First-principles data

trigonal Nb$_{3}$CrAl$_{2}$C$_{2}$ (P3m1) was studied in HSE12s, where its average volume per atom equals 13.4 Å3/atom. Within DD-r²SCANH, monoclinic Li$_{2}$SrCaMg$_{2}$Si$_{2}$N$_{6}$ (C2) is found to have a calculated band gap of 5.01 eV. Within HSE06, tetragonal FeCo$_{2}$PtN (P4/mmm) is found to have a calculated band gap of 0.00 eV. Within r2SCAN, trigonal Ni$_{3}$Ag$_{6}$Sn$_{2}$Bi (P3m1) is found to have a formation energy from the elements of 0.13 eV atom⁻¹. Within rev-vdW-DF2, trigonal TaW$_{2}$SnS$_{8}$ (P3m1) is found to have an average volume per atom of 19.3 Å3/atom. Mg5HgS4Se2 (P3m1) (-4.5% biaxial strain in the (11-20) plane, other dimensions held) was studied in B1WC, where its calculated band gap equals 2.35 eV. Within r2SCAN, Zr10Cu4InGa (Cmmm) (at 15 GPa) is found to have an average DOS within approximately ±0.4 eV of the Fermi level of 0.711 states/eV per atom. Measurements on MgGeO3 (Pbca) at ambient pressure find an optical gap of 5.68 eV (polycrystal, 295 K, diffuse reflectance). Within SCAN+rVV10, post-perovskite magnesium metagermanate (under 8 GPa pressure) is found to have a calculated minimum vertical band gap of 3.979 eV. triclinic C$_{12}$H$_{24}$N$_{2}$S$_{2}$ (P$\bar{1}$) was studied in SevenNet-l3i5+D3(BJ) (machine-learned potential), where its formation energy from the elements equals -0.18 eV atom⁻¹. trigonal Hf$_{3}$Zr$_{2}$Se$_{7}$Te$_{3}$ (P3m1) was studied in rev-vdW-DF2, where its calculated band gap equals 0.00 eV. Within HSE06, orthorhombic mercuric fluoride (Pnma) is found to have a calculated band gap of 2.41 eV. trigonal NaCu$_{2}$LaAs$_{2}$ (P$\bar{3}$m1) was studied in r2SCAN, where its density ρ equals 5.937 g/cm³, its mean NN distance equals 2.655 angstrom, its unit-cell edge length a equals 4.203 angstrom, its lattice parameter c equals 8.024 angstrom and its average nearest-neighbor distance at the 3-coordinate As site equals 2.430 angstrom. monoclinic Si$_{2}$C$_{3}$ (C2/m) (uniaxially strained by -1% along [100]) was studied in B1WC, where its calculated band gap equals 1.91 eV. monoclinic NiVO$_{4}$ (P2/c) (uniaxially strained by -1.5% along [010]) was studied in r2SCAN, where its average DOS within approximately ±0.4 eV of the Fermi level equals 0.281 states/eV per atom, its degree of spin polarisation around E$_{F}$ equals 80.76 %, its maximum spin magnetic moment on a single atom equals 0.906 μB, its strain energy per atom equals 1.390 meV/atom and its uniaxial tensile stress (negative in compression) equals -3.388 GPa. Experimentally, unstrained PbZrO3 (Amm2) has a volume of 14.36 Å³/atom (diffraction). orthorhombic lead zirconate (Amm2) (uniaxially strained by +0.75% along [001]) was studied in r²SCAN+SOC, where its average volume per atom equals 14.7 Å3/atom. cubic mercury sulfide (Pm$\bar{3}$m) was studied in HSE06, where its average DOS within approximately ±0.2 eV of the Fermi level equals 0.514 states/eV per atom and its avg. Fermi velocity v$_{F}$ equals 7.674 10⁵ m/s. rhombohedral GeTiSe$_{3}$ (R$\bar{3}$) (under 4.5 GPa pressure) was studied in MS0, where its net magnetic moment μ equals 0.10 μB per atom. tetragonal AgCuBi$_{2}$O$_{2}$Se$_{2}$ (P$\bar{4}$m2) was studied in MACE-MPA-0 (machine-learned potential), where its lowest q = 0 optical phonon frequency ν$_{opt}$ (minus sign if imaginary) equals -32.20 cm^-1. monoclinic W$_{4}$CoAl$_{3}$ (Cm) was studied in HSE06, where its average volume per atom equals 14.9 Å3/atom. Within PBEsol, RbK₂Cu₃Bi₂ (No. 166) (remark: without LO-TO splitting) is found to have an ω$_{max}$(Γ) of 222 cm^-1. Within PBEsol+SOC, trigonal Ni$_{2}$Cu (P$\bar{3}$m1) ((0001) plane strained biaxially by -1.5%) is found to have a net magnetic moment μ of 0.29 μB per atom. orthorhombic Au$_{2}$GeSe$_{3}$ (Cmc2$_{1}$) ((100) plane strained biaxially by -1.5%) was studied in rev-vdW-DF2, where its average volume per atom equals 25.5 Å3/atom. Within GW (G₀W₀@r²SCAN), rhombohedral Pb$_{3}$HgTe$_{4}$ (R$\bar{3}$m) is found to have a calculated minimum vertical band gap of 0.989 eV. Within PBEsol, ZnAl2O4 spinel (Fd-3m) is found to have an effective mass of electrons of 0.35 m_0. Within r2SCAN, Hf3NbC2Si2 (P-6m2) is found to have a formation energy from the elements of -0.82 eV atom⁻¹. Within SG4, Ti4Ru5Al (P4/mmm) is found to have an average DOS within approximately ±0.2 eV of the Fermi level of 0.252 states/eV per atom. rhombohedral Mg$_{3}$Hg$_{2}$Se$_{5}$ (R3m) was studied in SevenNet-l3i5 (machine-learned potential), where its average volume per atom equals 28.6 Å3/atom. Within PBEsol+DMFT, TiNb3W3Al (R3) (+1.5% uniaxial strain along [11-20], other dimensions held) is found to have a calculated band gap of 0.00 eV. C2H2N2O (Pnma) (at 3 GPa) was studied in HSE06+D3, where its average volume per atom equals 9.7 Å3/atom. B2 lead sulfide was studied in vdW-DF3-opt1, where its average DOS within approximately ±0.2 eV of the Fermi level equals 0.325 states/eV per atom and its avg. Fermi velocity v$_{F}$ equals 4.655 10⁵ m/s. tetragonal Ba$_{2}$CdN$_{2}$ (I4/mmm) (uniaxially strained by +0.5% along [110]) was studied in r2SCAN (remark: doubtful), where its direction-averaged hole mass m$_{h}$ (harmonic mean) equals 0.726 m_0. When unstrained ZnO (zinc blende, F-43m) is measured, the band gap is 3.27 eV. ZnO (F-43m) (+1.12% shear strain between [110] and [001]) was studied in DD-RSH-CAM, where its calculated minimum vertical band gap equals 3.201 eV and its median optical transition energy equals 10.29 eV.